DFT results

CuSn2CdO4 (space group Pm)
functional: MACE-MPA-0 (machine-learned potential)
E_form: -1.09 eV atom⁻¹

orthorhombic ordered Sn0.5Si1.5GeC (space group Cmm2)
functional: PET-OMAD-S (machine-learned potential)
remark: without LO-TO splitting
highest optical phonon frequency at Γ: 736 cm-1

cubic LiPdAl2 (space group Fm-3m)
functional: PET-OMAD-S (machine-learned potential)
remark: without LO-TO splitting
highest optical phonon frequency at Γ: 421 cm-1

hexagonal ZrSiC2 (space group P63mc)
functional: PET-OMat-S (machine-learned potential)
VRH shear modulus G: 52.95 GPa
modulus of elasticity (Hill average): 142.4 GPa
C11: 249.1 GPa
C12: 97.74 GPa
C13: 90.40 GPa
C33: 325.9 GPa

monoclinic YSc2InN4 (space group P2/m)
functional: MACE-MPA-0 (machine-learned potential)
minimum optical phonon frequency ω_min at the Γ point (imaginary modes negative): 112.7 cm-1

rhombohedral antimony (space group R-3m), ε_[11-20] = +1%, uniaxial
functional: PET-OMAD-S (machine-learned potential)
E(ε) − E(0): 0.605 meV/atom
uniaxial stress σ (positive in tension): 0.640 GPa

trigonal stannic oxide (space group P3121)
functional: r²SCAN+D3(BJ)
electron band mass: 0.32 m0
experimental value: SnO2 (P42/mnm): electron mass 0.3 m_e (density-of-states)

hexagonal HfRhGe (space group P-62m), ε_[0001] = +2%, uniaxial
functional: r²SCAN
average strain perpendicular to the loading direction: -0.712 %

MnGaGe (space group P4/nmm), +1% biaxial strain in the (100) plane
functional: RPBE
average DOS within approximately ±0.2 eV of the Fermi level: 0.486 states/eV per atom
electron spin polarization in an energy window around E_F: 22.10 %
maximum local spin moment: 2.291 μB
experimental value: unstrained MnGaGe (Cu2Sb type, P4/nmm): ordered moment 1.66 μB (for Mn, M(I) site)

Hf2MoCN2 (space group Imm2)
functional: PW91
average DOS within approximately ±0.2 eV of the Fermi level: 0.392 states/eV per atom

rhombohedral ScGaO3 (space group R3c)
functional: PET-OMAD-S (machine-learned potential)
VRH shear modulus G: 76.64 GPa
modulus of elasticity (Hill average): 202.0 GPa
C11: 317.2 GPa
C12: 163.2 GPa
C13: 120.3 GPa
C33: 247.3 GPa

tetragonal Li2Sn5 (space group P4/mbm)
functional: MS2
remark: doubtful: the k-mesh, or the interpolation on it, may be too coarse
average DOS within approximately ±0.4 eV of the Fermi level: 0.336 states/eV per atom

TaMo2N3 (space group P-6m2)
functional: PET-OMat-S (machine-learned potential)
VRH shear modulus G: 204.9 GPa
modulus of elasticity (Hill average): 511.0 GPa
C11: 520.2 GPa
C12: 209.6 GPa
C13: 218.4 GPa
C33: 734.8 GPa

Ni2GeSi (space group Pmn21)
functional: PBE
remark: doubtful
average DOS within approximately ±0.2 eV of the Fermi level: 0.316 states/eV per atom

hexagonal cadmium selenide (space group P-6m2)
functional: WC
average DOS within approximately ±0.4 eV of the Fermi level: 0.349 states/eV per atom

orthorhombic PdSn (space group Pnma), +1% isotropic strain within the (010) plane
functional: RPBE
average volume per atom: 20.8 Å3/atom
experimental value: unstrained PdSn (Pnma): volume 18.74 Å³/atom (diffraction)

hexagonal KMo2AgC2 (space group P-6m2)
functional: SevenNet-l3i5 (machine-learned potential)
C44: 27.25 GPa

monoclinic zinc silicon nitride (space group P21/c), -0.5% isotropic strain within the (001) plane
functional: PBE+U
calculated smallest direct gap: 3.404 eV

ordered Mo0.5W0.5S2, ultrathin sheet
functional: optB86b-vdW
calculated smallest direct gap: 1.776 eV

Pb2TiSnO6 (space group I4mm)
functional: MACE-MPA-0 (machine-learned potential)
average volume per atom: 14.9 Å3/atom

orthorhombic HfTaN2 (space group Amm2)
functional: PBEsol
unit-cell edge length a: 5.480 Å
length of lattice vector b: 9.081 Å
c-axis length: 5.248 Å
crystallographic density D_x: 14.78 g/cm^3
mean nearest-neighbor separation: 2.198 Å
shortest Hf nearest-neighbour distance: 2.220 Å

cubic Sr2TiMoO6 (space group Fm-3m)
functional: PBEsol
average volume per atom: 12.1 Å3/atom

tetragonal titania (space group P42/nmc), in the HfO2 lattice
functional: GLLB-SC
electron band mass: 1.00 m0
experimental value: unstrained TiO2 (anatase, I41/amd): electron mass 1 m_e (single crystal)

Mg4CdZnAs4 (space group Pm)
functional: PBEsol
average volume per atom: 20.6 Å3/atom